DFT results

* gray antimony (Sb), (0001) in-plane biaxial strain of -1.5%, no out-of-plane cell relaxation: revPBE+D3(BJ) average electron speed at the Fermi level 6.230 10⁵ m/s, strain energy per atom 6.144 meV atom⁻¹, avg. in-plane stress (+ = tension) -1.846 GPa
* Mo3Co3Ge2Si [P-6, hexagonal]: PBEsol atomic volume 12.9 Å^3/atom
* YCoO3 [Pnma]: HSE03 calculated energy band gap 2.85 eV
* RuCo3Si4 [R3, rhombohedral], under uniaxial strain of +0.5% in the [1-100] direction: PBEsol magnetization M 0.10 Bohr magnetons per atom
* Pb3S2Se [I4/mmm]: PBEsol lowest optical-branch frequency at the BZ center (negative for an imaginary mode) 27.20 cm⁻¹
* AlB3P4 [Imm2, orthorhombic]: r²SCAN+D3(BJ) average electron effective mass 0.25 m₀
* CdI2-type iron(II) bromide, under uniaxial strain of +2% in the [11-20] direction: rev-vdW-DF2 atomic volume 24.4 Å^3/atom [experiment: unstrained FeBr2 (P-3m1): volume 25.63 Å³/atom (293 K, diffraction)]
* NbTi3Si4 [Pm, monoclinic]: PET-OMAD-S (machine-learned potential) (remark: without LO-TO splitting) highest optical phonon frequency at Γ 453 cm⁻¹
* heptascandium decachloride (Sc7Cl10) [C2/m, monoclinic]: PBEsol unit-cell parameter a 18.79 Å, b lattice parameter 3.498 Å, unit-cell parameter c 12.20 Å, ρ_calc 2.772 g/cm³, mean NN distance 2.504 Å, cell angle beta (conventional cell) 91.95 ° [experiment: a = 18.62, b = 3.537, c = 12.25 Å (single crystal, single-crystal X-ray diffraction, on the paper's own axes)]
* ordered In0.5Ga0.5S [P-6m2, hexagonal]: r²SCAN+D3(BJ)-ATM atomic volume 24.1 Å^3/atom
* rock-salt lithium chloride: GW (G0W0@PBE) calculated energy band gap 9.15 eV [experiment: band gap 9.4 eV (NaCl structure)]
* C40 chromium disilicide, under biaxial strain of -0.75% in the (0001) plane: PBEsol atomic volume 11.5 Å^3/atom [experiment: unstrained CrSi2 (P6422): volume 12.02 Å³/atom (diffraction)]